Simulation summary

crystal & space group & system & method & result & lab value \\
\hline
2H-TaLiS$_{2}$ & - & temperature: 300 & Boltzmann equation in PBEsol & directionally averaged lattice thermal conductivity κ$_{l}$ at 300 K from the phonon BTE with PBEsol force constants 13.82 W/(m·K) & - \\
Li$_{2}$TiO$_{3}$ (lithium metatitanate) & Imm2, orthorhombic & temperature: 300 & Boltzmann equation in PBEsol & directionally averaged lattice thermal conductivity κ$_{l}$ at 300 K from the phonon BTE with PBEsol force constants 9.35 W/(m·K); smallest eigenvalue of κ$_{lat}$ (PBEsol, phonon BTE, T = 300 K) 5.62 W/(m·K); lattice thermal conductivity anisotropy κ$_{max}$/κ$_{min}$ at 300 K (PBEsol, BTE) 2.34; average fractional linewidth Γ/ω at T = 300 K from the phonon BTE with PBEsol force constants 3.9 %; κ$_{C}$/(κ$_{P}$ + κ$_{C}$) at T = 300 K (PBEsol phonon BTE) 7 % & Li2TiO3 (C2/c): thermal conductivity 3 W/(m K) (polycrystal, 300 K, laser flash diffusivity and heat capacity) \\